First-principles data

CoNi2SiGe5 (space group #44) by LDA (remark: doubtful: it includes the strain energy of another functional's geometry) => energy of mixing from CoNi2Si6 and CoNi2Ge6 in the Immm structure 14.53 meV/atom
W3Mo2 (space group #12), (100) surface plane, 19.2 Å film by revPBE (remark: doubtful: it includes the strain energy of another functional's geometry) => surface energy 3.27 J/m2
hexagonal Na3Bi (space group #194), (0001) surface plane, 19.3 Å film by HSE06 => computed band gap 0.41 eV; vs expt.: Na3Bi (P63/mmc): band gap = 0.3 eV (film, 2 layers, 5 K, scanning tunnelling spectroscopy)
FeB (space group #141) by PBEsol => computed band gap 0.00 eV; vs expt.: FeB (Pnma): band gap = 0 eV (a metal, no gap)
Zn2STe (space group #160), (11-20) surface plane, 4.0 Å film by PBEsol => mean distance to the nearest neighbour 2.328 Å, distance between the film's outermost nuclei 2.846 Å, shortest distance between two atoms 2.247 Å
Si4Ge3Sn (space group #156), Sb at the Si position (next to 4 Si), 1 in 16 by SCAN (remark: doubtful: it includes the strain energy of another functional's geometry) => substitution energy 0.79 eV
TiSO (space group #65) by PBE (remark: doubtful: it includes the strain energy of another functional's geometry) => energy of formation -2.00 eV/atom
NbW2MoS8 (space group P3m1), neutral S vacancy (site 5 of 8), 36-atom cell, from the pure elements by MACE-MPA-0 (machine-learned potential) (remark: doubtful: it includes the strain energy of another functional's geometry) => defect formation energy 2.43 eV
TiTaGe2Si2 (space group #22) by WC+SOC => density of states within about 0.4 eV of the Fermi level 0.311 states/eV per atom
CdHgSSe (space group #160) by PBE+D3 => computed gap between filled and empty levels 0.120 eV
CoCuAl2 (space group #123), (110) surface plane, 6.1 Å film by PBEsol => net moment 0.05 μB/atom
CoNiCu2Al6 (space group P3m1) by r2SCAN => density of states within about 0.4 eV of the Fermi level 0.222 states/eV per atom